Calculated properties

HfZnCuAl (F-43m) | DFT-LDA (remark: doubtful) | electronic density of states near the Fermi level (within about 0.2 eV): 0.290 states/eV per atom | mean Fermi velocity ⟨v_F⟩: 5.239 10⁵ m/s
YAg₅As (yttrium silver arsenide) (P4/mmm) | LDA (VWN) | electronic density of states near the Fermi level (within about 0.2 eV): 0.460 states/eV per atom
cubic BaNbO₃ | LDA (VWN) | electronic density of states near the Fermi level (within about 0.2 eV): 0.243 states/eV per atom
intermetallic Ta₂WRu (Fm3̄m) | GGA-PBEsol (remark: doubtful: the average over energy may be far from the value at the Fermi level itself, and can even change the other way) | electronic density of states near the Fermi level (within about 0.2 eV): 0.377 states/eV per atom
intermetallic NbWAl (Imma) | HSE06 hybrid DFT | electronic density of states near the Fermi level (within about 0.2 eV): 0.485 states/eV per atom
TaZn₂Si (tantalum zinc silicide) (P4/mmm) | DFT-LDA | electronic density of states near the Fermi level (within about 0.2 eV): 0.472 states/eV per atom | mean Fermi velocity ⟨v_F⟩: 5.918 10⁵ m/s
YTeF (P4/nmm) | GGA-PBEsol | electronic density of states near the Fermi level (within about 0.2 eV): 0.184 states/eV per atom
germanium monotelluride (GeTe) (Cmc2₁), in the SiTe lattice | rVV10 | electronic density of states near the Fermi level (within about 0.2 eV): 0.232 states/eV per atom | mean Fermi velocity ⟨v_F⟩: 4.337 10⁵ m/s
YNiCu (P-6m2) | r2SCAN meta-GGA | electronic density of states near the Fermi level (within about 0.2 eV): 0.659 states/eV per atom | mean Fermi velocity ⟨v_F⟩: 4.158 10⁵ m/s | ħω_p (directional average): 4.683 eV | ab-plane unscreened plasma frequency: 4.930 eV | c-axis Drude plasma frequency: 4.145 eV | orientation-averaged ρλ product: 11.14 10⁻¹⁶ Ω m²
intermetallic ReRh₂ (Cmcm) | DFT-LDA | electronic density of states near the Fermi level (within about 0.2 eV): 0.623 states/eV per atom
Cd₃Sn₂Se₄Te (R3m) | vdW-DF3-opt2 | electronic density of states near the Fermi level (within about 0.2 eV): 0.199 states/eV per atom
Ba₂CuSi (barium copper silicide) (R3m) | SCAN | electronic density of states near the Fermi level (within about 0.2 eV): 0.625 states/eV per atom | mean Fermi velocity ⟨v_F⟩: 3.152 10⁵ m/s
PtNi2Zn (I-4m2) | GGA-PBEsol | electronic density of states near the Fermi level (within about 0.2 eV): 1.151 states/eV per atom | mean Fermi velocity ⟨v_F⟩: 2.216 10⁵ m/s | spin polarization near E_F: -54.86 % | Hill shear modulus: 70.15 GPa | aggregate Young's modulus Y (VRH): 189.4 GPa | C11: 260.3 GPa
Nd₃PbN (neodymium lead nitride) (Pm3̄m) | GGA-PBEsol | electronic density of states near the Fermi level (within about 0.2 eV): 5.287 states/eV per atom | spin polarization near E_F: 98.06 % | maximum site-projected spin moment: 3.190 μB
C49 zirconium disilicide, (001)-plane biaxial strain: -1% | HSE06 hybrid DFT | electronic density of states near the Fermi level (within about 0.2 eV): 0.198 states/eV per atom | total energy per atom referenced to zero strain: 2.763 meV per atom | average in-plane stress (tensile positive): -2.716 GPa
intermetallic Ca₂AuPd (P4/mmm) | r2SCAN+SOC | electronic density of states near the Fermi level (within about 0.2 eV): 0.437 states/eV per atom | mean Fermi velocity ⟨v_F⟩: 6.396 10⁵ m/s
CdSc₂InN (cadmium scandium indium nitride) (P4/mmm) | rev-vdW-DF2 | electronic density of states near the Fermi level (within about 0.2 eV): 0.443 states/eV per atom
L11 PtPd | SOGGA | electronic density of states near the Fermi level (within about 0.2 eV): 1.855 states/eV per atom | mean Fermi velocity ⟨v_F⟩: 3.577 10⁵ m/s | ħω_p (directional average): 7.863 eV | ab-plane unscreened plasma frequency: 8.037 eV | c-axis Drude plasma frequency: 7.502 eV | orientation-averaged ρλ product: 4.072 10⁻¹⁶ Ω m²
intermetallic Mg₃Zr₂ (R3̄m) | HISS | electronic density of states near the Fermi level (within about 0.2 eV): 0.351 states/eV per atom
Ti₄ZnInO₂ (titanium zinc indium oxide) (P6̄m2), (101̄0)-plane biaxial strain: +1.2% | HISS | electronic density of states near the Fermi level (within about 0.2 eV): 0.455 states/eV per atom | total energy per atom referenced to zero strain: 4.054 meV per atom | average in-plane stress (tensile positive): 3.883 GPa
manganese monosilicide (MnSi) (Pm3̄m) | DFT-LDA | electronic density of states near the Fermi level (within about 0.2 eV): 0.905 states/eV per atom | mean Fermi velocity ⟨v_F⟩: 4.276 10⁵ m/s | Hill shear modulus: 128.3 GPa | aggregate Young's modulus Y (VRH): 330.8 GPa | C11: 399.3 GPa | C12: 192.9 GPa
intermetallic LuNiGa (P6̄m2), in the LaNiGa lattice | optB86b-vdW | electronic density of states near the Fermi level (within about 0.2 eV): 0.793 states/eV per atom | mean Fermi velocity ⟨v_F⟩: 5.030 10⁵ m/s | maximum site-projected spin moment: 0.000 μB
HgBiAs (mercury bismuth arsenide) (R3m), in the HgSbAs lattice | WC | electronic density of states near the Fermi level (within about 0.2 eV): 0.402 states/eV per atom | mean Fermi velocity ⟨v_F⟩: 9.056 10⁵ m/s
Si₅CGe₄ (R3m), -3% uniaxial deformation along [0001], cell otherwise fixed | HSE06 hybrid DFT | electronic density of states near the Fermi level (within about 0.2 eV): 0.033 states/eV per atom | total energy per atom referenced to zero strain: 12.61 meV per atom | axial stress under uniaxial loading (tensile positive): -7.192 GPa
intermetallic PtAgCu₂ (Fm3̄m) | HSE03 | electronic density of states near the Fermi level (within about 0.2 eV): 0.217 states/eV per atom | mean Fermi velocity ⟨v_F⟩: 10.33 10⁵ m/s
intermetallic Au₂AgZn (P4mm) | AM05 | electronic density of states near the Fermi level (within about 0.2 eV): 0.264 states/eV per atom | mean Fermi velocity ⟨v_F⟩: 11.49 10⁵ m/s
Hf₂NS (P6₃/mmc) | GGA-PBEsol | electronic density of states near the Fermi level (within about 0.2 eV): 0.397 states/eV per atom | Hill shear modulus: 105.4 GPa | aggregate Young's modulus Y (VRH): 268.8 GPa | C11: 303.3 GPa | C12: 125.2 GPa | C13: 154.7 GPa
TaWN₂ (tantalum tungsten nitride) (Pmc2₁), in the TaNbN₂ lattice | r2SCAN meta-GGA | electronic density of states near the Fermi level (within about 0.2 eV): 0.537 states/eV per atom
LaInO (lanthanum indium oxide) (P4/nmm) | r2SCAN meta-GGA (remark: doubtful) | electronic density of states near the Fermi level (within about 0.2 eV): 0.434 states/eV per atom
intermetallic Hf₂RhAu₃ (P4mm), +1% uniaxial deformation along [110], cell otherwise fixed | DFT-LDA | electronic density of states near the Fermi level (within about 0.2 eV): 0.451 states/eV per atom | total energy per atom referenced to zero strain: 1.766 meV per atom | axial stress under uniaxial loading (tensile positive): 3.365 GPa
MoCo3Si4 (R3) | vdW-DF3-opt2 | electronic density of states near the Fermi level (within about 0.2 eV): 0.730 states/eV per atom
FeB (Cmcm), -1.2% biaxial strain in the (001) plane | HSE06 hybrid DFT | electronic density of states near the Fermi level (within about 0.2 eV): 0.293 states/eV per atom | spin polarization near E_F: -19.09 % | maximum site-projected spin moment: 2.764 μB [experiment: unstrained FeB (Pnma): ordered moment 1.1 μB (for Fe, 4 K, magnetisation)]